First-principles data

Formula	Symmetry	Method	Result	experiment
Cd$_2$NTi$_2$	P$\bar{3}$m1, No. 164	DFT-r2SCAN	weighted surface energy of the Wulff shape 1.21 J/m^2; area fraction of the dominant facet family in the Wulff shape 39 %; flatness of the equilibrium crystal habit 1.46; elongation of the equilibrium crystal shape 1; energy of formation for a particle 5 nanometres in size -0.747 eV atom⁻¹	-
gamma′-AlNi$_3$	-	DFT-r2SCAN	largest local moment 0.36 μB; magnetization 0.24 T; spin polarization ratio at the Fermi energy (absolute value) 60 %; lowest energy among non-FM spin configurations, referenced to FM 27 meV per magnetic atom	ordered moment 0.075 μB (cubic Cu3Au type (L1_2), for Ni, magnetisation), saturation moment per atom 0.0575 μB (L12)